First-principles data

GaNiGe in F-43m
functional: DFT (r2SCAN)
formation energy: -0.3 eV/atom

RhTeBr in Pnma
functional: r2SCAN, at 300 K with vibrations
volume at 300 K with vibrations by r2SCAN: 25.30 Å³ per atom

KTaO3 (potassium metatantalate) in Pm-3m
functional: r2SCAN+rVV10
volume: 13 Å³/atom
experimental value: volume 12.69 Å³/atom (298 K, diffraction)

CuThSbO in P4/nmm
functional: DFT (r2SCAN)
density: 9.58 g/cm³
energy above competing phases: 31 meV/atom
cohesive energy: 5.71 eV/atom
states at Fermi level: 0.05 per eV per atom